- CdTe2Zn (R3m), -3.6% biaxial strain in the (0001) plane: DFT (PBE) (remark: without LO-TO splitting) ω_max(Γ) 171 cm-1
- AlSb (F-43m), +3% biaxial strain in the (001) plane: r2SCAN meta-GGA (remark: without LO-TO splitting) ω_max(Γ) 305 cm-1; vs measured: unstrained AlSb (F-43m): highest zone-centre phonon 319 cm⁻¹ (infrared reststrahlen reflectivity)
- cubic perovskite MoO3Pb (Pm-3m), at 2 GPa: DFT (PBEsol) (remark: without LO-TO splitting) ω_max(Γ) 599 cm-1
- rutile HfO2: PET-OMat-S (machine-learned potential) (remark: without LO-TO splitting) ω_max(Γ) 775 cm-1; vs measured: HfO2 (P21/c): highest zone-centre phonon 773 cm⁻¹ (Raman scattering)
- Pb2Se6SnZr (Cm): MACE-MPA-0 (machine-learned potential) (remark: without LO-TO splitting) ω_max(Γ) 259 cm-1
- L12-ordered AgAu3: DFT (PBEsol) (remark: without LO-TO splitting) ω_max(Γ) 160 cm-1
- hcp Ni (P63/mmc): CHGNet 0.3.0 (machine-learned potential) (remark: without LO-TO splitting) ω_max(Γ) 290 cm-1
- BIN2Sr2 (R-3m): DFT (PBEsol) (remark: without LO-TO splitting) ω_max(Γ) 1717 cm-1
- fct FePt, +1.5% biaxial strain in the (001) plane, other dimensions held: MEAM (force field) (remark: without LO-TO splitting) ω_max(Γ) 207 cm-1
- B2NP (P3m1), -0.5% uniaxial strain along [1-100]: GFN1-xTB (tight binding) (remark: without LO-TO splitting) ω_max(Γ) 940 cm-1
- O2SnZn (P4mm): DFT-LDA (remark: without LO-TO splitting) ω_max(Γ) 548 cm-1
- MgNiF4 (Cmmm): DFT (PBEsol) (remark: without LO-TO splitting) ω_max(Γ) 519 cm-1
- rock-salt GaAs (Fm-3m): MS2 (remark: without LO-TO splitting) ω_max(Γ) 161 cm-1; vs measured: GaAs (F-43m): highest zone-centre phonon 268.2 cm⁻¹ (far-infrared ellipsometry)
- Mn2O6SnTi (R3): rigid-ion Morse (force field) (remark: without LO-TO splitting) ω_max(Γ) 757 cm-1
- TaNbN2 (Pmm2): PET-OMat-S (machine-learned potential) (remark: without LO-TO splitting) ω_max(Γ) 569 cm-1
- V3InO6 (R3): PET-OMat-S (machine-learned potential) (remark: without LO-TO splitting) ω_max(Γ) 622 cm-1